Calculated properties

GGA-PBE run on WVO5 (Pmm2), (001) in-plane biaxial strain of +4.5%, no out-of-plane cell relaxation finished: net spin moment = 0.1 μ_B/atom
AM05 run on ordered Sr0.5Ba0.5RuO3 (Fm-3m) (remark: doubtful) finished: net spin moment = 0.3 μ_B/atom
GGA-PBEsol run on perovskite TiFeO3 (Pnma) finished: net spin moment = 0.8 μ_B/atom
PBE+U run on PdW4Eu9 (P6_3/mmc) finished: net spin moment = 5.0 μ_B/atom
DFT-LDA run on PbCdMnFe (P4mm), at p = 1.5 GPa finished: net spin moment = 1.5 μ_B/atom
GGA-PBE run on SrFeO2 (P4/mmm), on the lattice of CaFeO2 finished: net spin moment = 0.8 μ_B/atom
SCAN run on γ′-Fe4C, under uniaxial strain of +2.4% in the [110] direction finished: net spin moment = 2.1 μ_B/atom
r2SCAN meta-GGA run on Cr2Te3 (R-3) finished: net spin moment = 0.0 μ_B/atom; vs measured: CrTe1.5 (alloy, P-31c): saturation moment per atom 0.72 μB (5 K, magnetisation isotherm)
GGA-PBE run on NiScMg2 (P6_3cm) finished: net spin moment = 0.0 μ_B/atom
GGA-PBE run on CrSi2 (Fm-3m) finished: net spin moment = 0.9 μ_B/atom
PBE+U run on TlNiHfF7 (Cmcm) finished: net spin moment = 0.2 μ_B/atom
rSCAN run on FeCoPt (C2/m), +3% biaxial strain in the (100) plane, other dimensions held finished: net spin moment = 1.8 μ_B/atom
r2SCAN meta-GGA run on PtFe (Pm-3m), on the lattice of CoFe finished: net spin moment = 1.7 μ_B/atom; vs measured: unstrained PtFe (P4/mmm): saturation moment per atom 1.7 μB (magnetization)
GGA-PBEsol run on TaMnB2 (Amm2) finished: net spin moment = 0.4 μ_B/atom
AM05 run on Bi2MnTe4 (R-3m) finished: net spin moment = 0.7 μ_B/atom
r2SCAN meta-GGA run on FeLaGe (P-62m) finished: net spin moment = 1.0 μ_B/atom
GGA-PBEsol run on RuZrSr2O6 (I4/m), (001) in-plane biaxial strain of -4.5%, no out-of-plane cell relaxation finished: net spin moment = 0.2 μ_B/atom
PBEsol+U run on Mg2VO4 (Fd-3m), spins alternating (001) planes finished: net spin moment = 0.0 μ_B/atom
r2SCAN meta-GGA run on CsCl-type AlFe, ε_biax = +0.8% in the (001) plane finished: net spin moment = 1.0 μ_B/atom
r2SCAN meta-GGA run on Na2MnGeO5 (P4/nmm) finished: net spin moment = 0.0 μ_B/atom
RPBE+U run on Mn2PCl (P3m1), spin-polarized, FM finished: net spin moment = 2.0 μ_B/atom
r2SCAN meta-GGA run on SrNi2Ta2O7 (I4/mmm) finished: net spin moment = 0.2 μ_B/atom
GGA-PBE run on A-site-ordered perovskite Mn4Cu3CaO12 finished: net spin moment = 0.5 μ_B/atom
GGA-PBE run on Zn2MnLa (P4/mmm), under uniaxial strain of -2% in the [100] direction finished: net spin moment = 0.8 μ_B/atom